tantalum(V) oxide in Cmmm, uniaxially strained by +1.6% along [010]
functional: SevenNet-l3i5 (machine-learned potential)
average volume per atom: 14.2 Å3/atom
experiment: unstrained Ta2O5 (Pmmm): volume 12.73 Å³/atom (diffraction)

AlGaN2 in P3m1, -1% uniaxial strain along [1-100]
functional: SevenNet-0 (machine-learned potential)
average volume per atom: 11.1 Å3/atom

ordered Zr0.5Ti0.5Si in Pmmn, pressurized to 8 GPa
functional: PET-OMat-S (machine-learned potential)
average volume per atom: 15.7 Å3/atom

CoPd3Cu2Sn6 in P-3m1, uniaxially strained by -2% along [0001]
functional: PBEsol
average volume per atom: 18.5 Å3/atom

LaScTa2O8 in Cm, biaxially strained by -0.75% in the (001) plane
functional: MACE-MPA-0+D3(BJ) (machine-learned potential)
average volume per atom: 13.3 Å3/atom

CdSn3Mg2O6 in P4mm
functional: PBE+D3(BJ)
average volume per atom: 15.7 Å3/atom

ordered Ga0.75Al0.25P0.25As0.75 in Amm2, uniaxially strained by +1.6% along [010]
functional: PBE
average volume per atom: 23.2 Å3/atom

K3MoI6 in Fm-3m
functional: PBE
average volume per atom: 46.4 Å3/atom

Si4GeC2Sn in Pm, Pm order with 57% unlike pairs
functional: SevenNet-l3i5 (machine-learned potential)
remark: doubtful: it relaxed to a cell whose proportions differ from the given one's by over 8%
average volume per atom: 16.8 Å3/atom

Ba4VTaO8 in C2/m
functional: PBE+U
average volume per atom: 16.2 Å3/atom

InGa2Al3As6 in Pm
functional: r2SCAN
average volume per atom: 23.7 Å3/atom

Sr2FeTl2O6 in I4/mmm
functional: PBE+U
average volume per atom: 15.1 Å3/atom